First-principles data

Crystal	Space group	Functional	Remark	Bulk elastic modulus [GPa]	experiment
nickel digermanide	#225	LDA	-	127	-
TiCuAl₅	#123	EAM (force field)	doubtful: it relaxed to a cell whose proportions differ from the given one's by over 8%	75	-
Sc₂Si₃Ge	#166	MACE-MPA-0 (machine-learned potential)	doubtful: the cell is unstable against strain in DFT	77	-
Hf₂Zr₃VN₆	#189	SevenNet-l3i5 (machine-learned potential)	-	222	-
Mg₄ZnCdS₆	#12	r²SCAN	-	82	-
MgPb₂SnSe₄	#10	MACE-MPA-0 (machine-learned potential)	-	49	-
Ti₂Nb₃CN₄	#187	r²SCAN	-	294	-
Sr₆AsP₃	#8	HSE06	doubtful: it relaxed to a cell whose proportions differ from the given one's by over 8%	32	-
TlInCl₂F₄	#12	PET-MAD-S 1.6 (machine-learned potential)	-	33	-
Nb6TaZn	I4/mmm	PBEsol	-	176	-
Lu3BiO3	C2/m	MACE-MPA-0 (machine-learned potential)	doubtful: it relaxed to a cell whose proportions differ from the given one's by over 8%	91	-
GaAl₇N₄P₄	#160	PET-OMAD-S (machine-learned potential)	-	116	-
Ti₂Ir₂RhPt₃	#69	PBEsol	-	289	-
FeCo₅Ge₂	#139	PBEsol	-	214	-
Zn₄HgSTe₄	#160	MACE-MPA-0 (machine-learned potential)	-	44	-
rock-salt tantalum carbide	-	PBEsol	-	346	bulk modulus = 344 GPa (room-temperature experiment of Brown et al. 1966)
Ti₃Ir	#71	MACE-MPA-0 (machine-learned potential)	-	164	-
MgLa₂Zn	#225	HSE06	-	39	-
RbInO₂	#166	PBEsol	-	95	-
YInCO	#166	MACE-MPA-0 (machine-learned potential)	-	124	-
CsKRbBiF₆	#146	SevenNet-l3i5 (machine-learned potential)	-	25	-
Sr₃Ti₂ZrO₉	#164	rigid-ion Morse (force field)	-	170	-
NbPd₄	#87	HSE06	-	202	-
Be₂Zn₃CdTe₆	#1	r²SCAN	-	51	-